Calculated properties

According to MS2, GeSb3 (R-3m, rhombohedral) has an energy of formation of 0.08 eV per atom. At the PET-OMat-S (machine-learned potential) level, FeCo9Pd2 (P3m1, trigonal) (lattice fixed to that of FeCo9Ni2) shows a shear modulus (Hill average) of 120.9 GPa, a Young's modulus (Hill average) of 297.9 GPa, an elastic constant C11 of 385.7 GPa, an elastic constant C12 of 117.5 GPa, an elastic constant C13 of 68.84 GPa and an elastic constant C33 of 387.2 GPa. According to SevenNet-0 (machine-learned potential), PbSnZnSe3 (I4mm, tetragonal) has an energy of formation of -0.46 eV per atom. At the r2SCAN meta-GGA level, K2NiPbO4 (P2/m, monoclinic) (collinear AFM, moments changing sign from one (010) plane to the next) shows a largest spin moment on one atom of 1.676 μB and an energy relative to the ferromagnetic start of 0.49 meV per Ni atom. According to EAM (force field), Ag7Au2 (I4/mmm, tetragonal) has an elastic constant C44 of 47.19 GPa, a Poisson's ratio (Hill average) of 0.367, a longitudinal speed of sound in a polycrystal of 3.494 km/s, a transverse speed of sound in a polycrystal of 1.599 km/s and an elastic Debye temperature of 208.9 K. According to HSEsol, Ta2IrAl3 (P6_3/mmc, hexagonal) has a theoretical band gap of 0.00 eV. According to GW (G0W0 from HSE06), 8H-silicon carbide (+3.6% [11-20]/[1-100] shear strain) has a theoretical smallest direct gap of 3.908 eV and a median energy of the optical transitions of 8.789 eV. When unstrained SiC (3C, F-43m) is measured, the smallest direct gap is 5.8 eV (X5v-X1c critical point transition, assigned with band calculation, reflectivity). According to PBE0, ZnCdSeTe (P3m1, trigonal) has a theoretical smallest direct gap of 2.340 eV. According to HSE06 hybrid DFT, MgGaF5 (C2/c, monoclinic) (under biaxial strain of -3.6% in the (100) plane) has a theoretical smallest direct gap of 8.098 eV, a hole mass (harmonic mean over directions) of 3.746 m_e, an energy relative to the unstrained cell of 23.88 meV/atom and a mean in-plane stress, positive in tension of -9.107 GPa. At the DFT-LDA level, PbSrAsSbO6 (F-43m, cubic) shows a theoretical band gap of 0.68 eV. According to WC, Ba3SrFe2O9 (P-3m1, trigonal) (remark: doubtful) has a mean electron mass of 2.59 electron masses. At the revTPSS level, Pd5CdSb (P4/mmm) (on the lattice of Pd5InSb) shows a density of states within about 0.2 eV of the Fermi level of 0.360 states/eV per atom. According to B1WC, CuAg3Zn2Si2S8 (P1, triclinic) ([010] axis strained uniaxially by +2%) has a theoretical smallest direct gap of 2.393 eV. At the GGA-PBEsol level, NbCo5 (Cmmm) (no spin) shows a density of states within about 0.4 eV of the Fermi level of 1.610 states/eV per atom and an energy relative to the ferromagnetic start of 39.23 meV per Co atom. According to DFT-LDA, LiTiCoSn (F-43m) (on the lattice of LiTiRhSn) has a shear modulus (Hill average) of 54.38 GPa, a Young's modulus (Hill average) of 135.9 GPa, an elastic constant C11 of 157.8 GPa, an elastic constant C12 of 56.83 GPa and an elastic constant C44 of 57.14 GPa. At the HSE06 hybrid DFT level, stannite Cu2ZnGeSe4 (I-42m) shows a volume of 22.1 Å³ per atom. In experiments on it, the volume is 21.73 Å³/atom (diffraction).